We ran LDA on NbS₂Sb (P6̄m2) and found that its cell volume per atom is 20.0 Å3/atom.
When Ge₂HfMoRh₂ (P2₁/m) is calculated with r2SCAN, the cell volume per atom is 15.5 Å3/atom.
When Ag₃BrSe (P2₁/m) is calculated with r2SCAN+rVV10, the cell volume per atom is 21.6 Å3/atom.
We ran r2SCAN+rVV10 on Ti2O3F (P4/mmm) and found that its cell volume per atom is 10.4 Å3/atom.
Experiment gives SrSnO3 (Pnma) a volume of 13.07 Å³/atom (diffraction). We ran HSE06 on cubic perovskite strontium stannate and found that its cell volume per atom is 13.3 Å3/atom.
Experiment gives OsSe2 (Pa-3) a volume of 17.52 Å³/atom (diffraction). We ran r2SCAN on OsSe2 (Pnnm) and found that its cell volume per atom is 18.6 Å3/atom.
When Bi₂I₉Tl₃ (P3̄m1) is calculated with r2SCAN+rVV10, the cell volume per atom is 44.8 Å3/atom.
When Br₂CuRb (P4₂/m) is calculated with r2SCAN+rVV10, the cell volume per atom is 39.2 Å3/atom.
We ran r2SCAN on Al₂PtSr (Cmcm) and found that its cell volume per atom is 22.3 Å3/atom.
When D023 hafnium trialuminide (I4/mmm) is calculated with r2SCAN, the cell volume per atom is 16.9 Å3/atom.
When CsSc₅Te₈ (C2/m) (spin-restricted) is calculated with r2SCAN+rVV10, the cell volume per atom is 31.7 Å3/atom.
When IrNiTc (Cmcm) is calculated with r2SCAN, the cell volume per atom is 13.0 Å3/atom.